First-principles data

compound & symmetry & case & functional & remark & calculated min. direct gap [eV] & measured \\
\hline
CaGa$_2$HfO$_6$ & #148 & at 3 GPa & HSE06@PBE & - & 5.639 & - \\
PbCl2-type thorium dioxide & - & - & PBEsol & - & 3.424 & ThO2 (fluorite, Fm-3m): band gap = 6.0 eV \\
HgSiN$_2$ & #122 & at 2.5 GPa & HSE06@PBE & - & 2.381 & - \\
rock-salt rubidium hydride & - & (001) plane strained biaxially by -3% & HSE06 & - & 3.885 & unstrained RbH (Fm-3m): band gap = 4.91 eV (powder, optical transmission) \\
lead indium niobate (Pb$_2$InNbO$_6$) & #25 & constrained to the Pb$_2$InVO$_6$ lattice & r2SCAN+rVV10 & - & 2.702 & - \\
Ga3PAs2 & P3m1 & - & PBE & - & 0.505 & - \\
K2Te & Fm-3m & at 2 GPa & mBJ & - & 4.321 & - \\
WMoS$_3$Te & #156 & (0001) biaxial strain, ε$_∥$ = +3%, ε$_⊥$ = 0 & LDA & doubtful: the gap is so narrow that the bands may be crossed or inverted & 0.918 & - \\